PBEsol predicts that CaZnSn in F-43m, No. 216 has a density of states within about 0.4 eV of the Fermi energy of 0.135 states/eV per atom. PET-OMat-S (machine-learned potential) gives a substitutional Au impurity at the Ag site (AuAg) in Ti2AgAl3 in C2/m, No. 12 (1 out of 6) a ΔE_sub of -0.87 eV. r2SCAN predicts that a (110) slab of Cs2TlMnCl6 (thickness t ≈ 8 Å (ordered-cell indices)) has a largest atomic spin magnetic moment of 3.736 μ_B. r2SCAN+D3(BJ) predicts that a neutral Sn antisite on the Pt site (SnPt) (next to 3 S and 3 Se) in SnPt3S3Se5 in Pm, No. 6 (24-atom supercell, referenced to the pure elements) has a defect formation enthalpy ΔHf of -0.05 eV. PBEsol predicts that Mn4Fe2GeSi in P-4m2 (remark: doubtful) has a density of states within about 0.4 eV of the Fermi energy of 0.649 states/eV per atom, a spin polarization around the Fermi energy of 60.38 % and a largest atomic spin magnetic moment of 2.326 μ_B. HSE06 gives a substitutional Ir impurity at the Co site (IrCo) in CoSi4 in P3121, No. 152 (1 out of 6) a density of states within about 0.4 eV of the Fermi energy of 0.175 states/eV per atom. rVV10 gives a 2D form of cadmium iodide in P-3m1, No. 164 (3L) a VBM depth below vacuum of 6.35 eV. SCAN gives RbNaMgCdBi2 in Pmm2, No. 25 a ΔE_mix vs. P4mm RbNaMg2Bi2 and P4mm RbNaCd2Bi2 of -11.79 meV/atom. PBEsol gives a substitutional S impurity at the Si site (SSi) (site 2 of 2) in beta-B3Si (1 out of 8) a ΔE_sub of -0.27 eV. HSE06 predicts that a neutral vacancy on the Ti sublattice (VTi) in PbTi2O5 in Pmmn, No. 59 (supercell of 32 atoms) has a mean outward relaxation of the nearest neighbours around the defect of 0.302 Å and a maximum displacement of a host atom from its unrelaxed position of 1.029 Å. r2SCAN+SOC gives a neutral Pd antisite on the Mo site (PdMo) in MoPt6Pd in P4/mmm, No. 123 (supercell of 32 atoms) a density of states within about 0.4 eV of the Fermi energy of 1.030 states/eV per atom. SevenNet-l3i5 (machine-learned potential) gives a neutral Hf vacancy in HfIrRhSn in I-4m2 (32-atom cell, from the pure elements) (remark: doubtful: it relaxed to a cell whose proportions differ from the given one's by over 8%) a defect formation enthalpy ΔHf of 2.03 eV. PBEsol predicts that Ge substituting for As in Zn2Si2P3As in C2 (1 in 4) (remark: doubtful) has a ΔE_sub of 1.29 eV. vdW-DF3-opt2 predicts that a neutral In antisite on the Ag site (InAg) (site 2 of 2) in Sr5Ag2In in Fmmm, No. 69 (supercell of 32 atoms) (remark: doubtful: a label or description may not fit the structure that was computed) has a density of states within about 0.4 eV of the Fermi energy of 0.846 states/eV per atom. optB88-vdW predicts that Ta3W2Ru in P4/mmm, No. 123 has a density of states within about 0.4 eV of the Fermi energy of 0.559 states/eV per atom. LDA gives Cs6AgAuO2 in P-6m2 (remark: doubtful: it includes the strain energy of another functional's geometry) an E_f of -0.76 eV per atom. r2SCAN gives MgHgCd6S4Se4 in Pm, No. 6 an E_f of -0.79 eV per atom. vdW-DF2 gives a substitutional Te impurity at the P site (TeP) (3-fold site) in Sr3Ag2Zn2P4 in P-3m1, No. 164 (1 out of 12) (remark: doubtful: it includes the strain energy of another functional's geometry) a ΔE_sub of 0.46 eV. HISS gives a (001) slab of Ni2PtF8 (ca. 8 Å thick, in the ordered crystal's own setting, outermost F sites occupied by Br) an electron affinity (EA) of 4.43 eV. LDA gives a substitutional Ge impurity at the Sn site (GeSn) in Mg6GaSn in P4/mmm, No. 123 (1 out of 8) a density of states within about 0.4 eV of the Fermi energy of 0.343 states/eV per atom. HSE06 gives Hf substituting for Nb in GdNbO4 in C2/c (1 in 4) a calculated largest spacing between adjacent energy levels near the Fermi level of 4.273 eV, a calculated ε(lowest unoccupied) − ε(highest occupied) of 0.386 eV, a total magnetization of the cell of 27 μ_B and a largest atomic spin magnetic moment of 6.949 μ_B. When undoped GdNbO4 (monoclinic fergusonite, C2/c) is measured, the band gap is 4.93 eV (powder, UV-vis diffuse reflectance). MACE-MPA-0 (machine-learned potential) gives Sc4Mn4Si3Ge in Pm, No. 6 a Voigt–Reuss–Hill shear modulus of 53.50 GPa, an E_Hill of 133.5 GPa, a maximum zone-centre vibrational frequency of the computational cell of 339.4 cm-1, a ΔE_mix vs. Pnma ScMnSi and Pnma ScMnGe of 0.835 meV/atom, a ν_VRH of 0.248 and a longitudinal wave velocity of the polycrystalline aggregate of 5.764 km/s. PBEsol gives the (110) surface of Ir5Pt in P4/mmm (7.7 Å film) (remark: doubtful) a density of states within about 0.2 eV of the Fermi energy of 1.408 states/eV per atom. AM05 gives a neutral F interstitial in RbGeSbBr6 in P312 (27-atom cell, from the pure elements) (remark: doubtful: it includes the strain energy of another functional's geometry) a defect formation enthalpy ΔHf of -0.32 eV.